CrAu3 (Pm-3m), biaxially strained by -1% in the (001) plane / PET-OMat-S (machine-learned potential) / volume 17.3 Å³/atom
Au7Ni (I4/mmm) / BEEF-vdW / volume 17.7 Å³/atom
In6GaSb7 (R3) / HISS / volume 33.4 Å³/atom
HfMnCoRh (F-43m) / r2SCAN / volume 14.9 Å³/atom
RhSn (Pnma), biaxially strained by +2.4% in the (100) plane / r2SCAN / volume 19.3 Å³/atom; vs experimental value: unstrained RhSn (P213): volume = 16.92 Å³/atom (diffraction)
PbAsSe (Pnna) / r²SCAN+rVV10 / volume 29.0 Å³/atom
C12H4Cl4S4 (P21/c), at 3 GPa / rVV10 / volume 12.8 Å³/atom; vs experimental value: C12H4Cl4S4 (P21/c) at ambient pressure: volume = 14.94 Å³/atom (123 K, diffraction)
In2TeO6 (Cmce) / PBEsol / volume 12.2 Å³/atom
ordered CaZr0.75Ti0.25O3 (P4/mmm), at 2 GPa / PBEsol / volume 13.0 Å³/atom
ordered In1.75Ga0.25AsBi (Pm), -1% [010] uniaxial strain / r2SCAN / volume 32.4 Å³/atom
Li2CuAsS4 (Pc) / PET-MAD-S 1.6 (machine-learned potential) / volume 19.7 Å³/atom
SiC (P3m1), -1% [1-100] uniaxial strain / HSE06 / volume 10.2 Å³/atom; vs experimental value: unstrained SiC (51-layer polytype, R3m): volume = 10.34 Å³/atom (diffraction)
Hf2Pd3Au4 (C2/m), +2.4% [010] uniaxial strain / r2SCAN / volume 17.0 Å³/atom
M-type LuTaO4, biaxially strained by +1% in the (001) plane / r2SCAN / volume 12.1 Å³/atom; vs experimental value: unstrained LuTaO4 (P2/c): volume = 11.92 Å³/atom (diffraction)
AlB2 (P6/mmm), -2% [1-100] uniaxial strain / r²SCAN+D3(BJ)-ATM / volume 8.2 Å³/atom
In2Al4N3As3 (Cm) / r2SCAN / volume 17.5 Å³/atom
CaRhAs (P213), at 6 GPa / LDA / volume 19.4 Å³/atom
Ta5WCo6 (Immm) / r²SCAN+rVV10 (remark: doubtful: a missing or small moment may come from starting with too little spin, or none) / volume 13.7 Å³/atom
V5Pt (C2/m) / PET-OMat-S (machine-learned potential) / volume 13.7 Å³/atom
UFeGa (P-62m) / PBEsol / volume 15.6 Å³/atom
TaAs2 (C2/m), biaxially strained by +2% in the (001) plane / MS-B86bl / volume 18.4 Å³/atom
Ba2ScBiO6 (R-3) / MACE-MPA-0 (machine-learned potential) / volume 15.3 Å³/atom
CdCuZn2O4 (P2/m), at 8 GPa / PET-MAD-S 1.6 (machine-learned potential) / volume 10.1 Å³/atom
ErMoO4 (I41/amd) / PBEsol / volume 14.3 Å³/atom
Ti2TaMo5 (P42/mmc) / MACE-MPA-0 (machine-learned potential) / volume 16.1 Å³/atom
Hf4NbCN4 (R3m) / r2SCAN / volume 11.5 Å³/atom
AuCuIn (P-6m2) / PBEsol / volume 16.9 Å³/atom
LaCoGe3 (I4mm) / LDA / volume 17.7 Å³/atom; vs experimental value: volume = 18.67 Å³/atom (diffraction)
Pb5ZnSTe5 (P3m1) / PBEsol / volume 38.7 Å³/atom
Si (Ia-3), +1.5% uniaxial strain along [110] / LDA / volume 17.9 Å³/atom; vs experimental value: unstrained Si (Ia-3): volume = 18.26 Å³/atom (diffraction)
ordered Ta0.5Nb0.5WCo4 (P3m1) / BEEF-vdW / volume 12.4 Å³/atom
Ru3Ir2Co2 (R-3m) / PBEsol / volume 12.9 Å³/atom